Calculations on LaMoN3 [No. 15] with r2SCAN meta-GGA yield a volume of 16 Å³ per atom.
Calculations on LiAg2VO4 [P21/c] with r2SCAN meta-GGA yield a volume of 13 Å³ per atom.
Calculations on Zn5O4 [No. 1] with r2SCAN meta-GGA yield a volume of 12 Å³ per atom.
Calculations on Cu2Co3O5 [P-3m1] with r2SCAN+U yield a volume of 10 Å³ per atom.
Calculations on SiO2 [I4/m] with r2SCAN meta-GGA yield a volume of 9 Å³ per atom. Measurements on SiO2 (P3121) find a volume of 12.58 Å³/atom (diffraction).
With r2SCAN meta-GGA, we obtain for InCrS2 [No. 194] a volume of 20 Å³ per atom.
With r2SCAN+rVV10, we obtain for ZrSnSiO6 [No. 12] a volume of 11 Å³ per atom.
With r2SCAN meta-GGA, we obtain for GaNbO3 [P21/c] a volume of 13 Å³ per atom.
With r2SCAN+rVV10, we obtain for NdPd3H4 [No. 5] a volume of 11 Å³ per atom.
With r2SCAN+rVV10, we obtain for Sc2Si5Sb3 [No. 11] a volume of 24 Å³ per atom.
With r2SCAN meta-GGA, we obtain for Ru4Nb13O44 [No. 82] a volume of 13 Å³ per atom.
Calculations on MgHg3O4 [No. 5] with r2SCAN+rVV10 yield a volume of 14 Å³ per atom.
Calculations on CuO [No. 131] with r2SCAN+U+rVV10 yield a volume of 11 Å³ per atom. As measured, CuO (C2/c) has a volume of 10.11 Å³/atom (diffraction).
With r2SCAN+rVV10, we obtain for AuTaSe [C2/m] a volume of 19 Å³ per atom.
With HSEsol, we obtain for Zn2Sb2Te5 [R-3m] a volume of 31 Å³ per atom.
With r2SCAN+U, we obtain for Ni3SiO5 [No. 11] a volume of 10 Å³ per atom.